First-principles data

formula  space group  system  method  remark  result  measured
MgPt2Al2  I4/mmm  -  DFT-PBEsol  -  magnetic moment per atom 0.00 Bohr magnetons per atom  -
LiGaSi2O6 clinopyroxene  C2/c  -  DFT (r2SCAN)  -  magnetic moment per atom 0.00 Bohr magnetons per atom  -
Mn2FeB2  P4/mbm  -  DFT (r2SCAN)  -  shear modulus of elasticity 164 GPa; Young's modulus 394 GPa  -
Ni2Zr7O16  I41/amd  -  r2SCAN+U  -  magnetic moment per atom 0.00 Bohr magnetons per atom  -
Cu6SbAsS8  P-42m  -  hybrid DFT (HSE06)  -  theoretical band gap 0.51 eV  -
Ba2Hg5In  Pmmn  -  DFT (r2SCAN)  -  volume 30.5 Å^3/atom  -
AlAsO3  C2/c  -  r2SCAN+rVV10  -  ρ_calc 4.60 g/cm3; crystal binding energy relative to isolated atoms 5.30 eV/atom  -
LiCuAl2  Fm-3m  (100) surface  DFT (r2SCAN)  -  workfunction 3.46 eV  -
RbInSe2  I-42d  -  hybrid DFT (HSE06)  -  theoretical minimum direct band gap 2.21 eV; theoretical Eg (with SOC) 2.17 eV  -
Ca2Ni5O12  P-1  -  r2SCAN+U  -  volume 11.2 Å^3/atom  -
LiCaAlN2  Pmc21  -  DFT (r2SCAN)  -  shear modulus of elasticity 66 GPa; Young's modulus 166 GPa  -
rock-salt NaH  -  -  r2SCAN+rVV10  -  maximum eigenvalue of the hole effective-mass tensor 1.56 mₑ; depth of the highest opposite-spin valence state below the valence band maximum 0.00 eV  -
γ′-V2O5  Pnma  -  r2SCAN+U  -  shear modulus of elasticity 21 GPa; Young's modulus 52 GPa  -
Ac2O2S  P-3m1  -  r2SCAN+rVV10  -  volume 21.9 Å^3/atom  -
Mg16SnTe18  P3  -  r2SCAN+rVV10  -  theoretical band gap 1.30 eV  -
Ni6PtSb  Fm-3m  -  DFT (r2SCAN)  -  magnetic moment per atom 0.46 Bohr magnetons per atom  -
HfTiNbC3  Imm2  copper dissolved at low concentration  DFT (r2SCAN)  -  enthalpy of dissolution per Cu atom 2.51 eV; enthalpy of solution of Cu at saturation 2.51 eV; Cu-induced volume change per dopant atom 8.7 Å3; heat of solution at saturation minus that from the element 0.00 eV  -
Zr17MoO18  P-62m  -  DFT (r2SCAN)  -  volume 12.8 Å^3/atom  -
MoGaAl  Cmcm  -  hybrid DFT (HSE06)  -  formation energy -0.28 eV/atom  -
Pd5Ge3  C2/c  (22-1) face  DFT (r2SCAN)  -  specific surface energy 1.02 J/m2  -
Na2MgCl4  Imma  -  r2SCAN+rVV10  -  magnetic moment per atom 0.00 Bohr magnetons per atom  -
Ni2Ge2P  P21/m  -  DFT-PBEsol  -  ρ_calc 6.82 g/cm3; energy relative to competing phases 54 meV per atom; DOS at the Fermi level 0.31 per eV per atom  -
Gd2Mo2O7  Fd-3m  -  DFT (r2SCAN)  the magnetic order is undecided  maximum local moment m_max 6.85 μB; magnetization 1.51 T; min(E_non-FM) − EFM 0.0 meV per magnetic atom  ordered moment 5.7 μB (for Gd, 1.7 K, neutron powder diffraction), saturation moment per atom 1.436 μB (cubic pyrochlore, powder, 2.5 K, magnetisation)
Hg2Tl7  P-3m1  -  r2SCAN+rVV10  -  magnetic moment per atom 0.00 Bohr magnetons per atom  -